DFT results

At the HSE06 level, CsKLi2ZrSe4 (P2, #3) (uniaxial [100] strain of -2%) shows a calculated smallest direct gap of 3.428 eV.
According to LDA, KTaO3 (Pm-3m) has a calculated smallest direct gap of 2.700 eV. Experimentally, it has a smallest direct gap of 4.35 eV (single crystal, spectroscopic ellipsometry).
According to PBEsol, ScSeCl (F-43m, #216) has a calculated smallest direct gap of 1.296 eV.
According to HSE06, BaS3 (P-421m, #113) ((001) plane strained biaxially by +1.5%, remaining dimensions unchanged) has a calculated smallest direct gap of 2.508 eV, an energy relative to the unstrained cell of 2.838 meV/atom and a mean in-plane stress, positive in tension of 1.296 GPa. Experiment gives BaS3 (P-421m) an optical gap of 2.6 eV (give or take 0.1, at room temperature, from a Tauc plot of transmittance, on a polycrystalline film).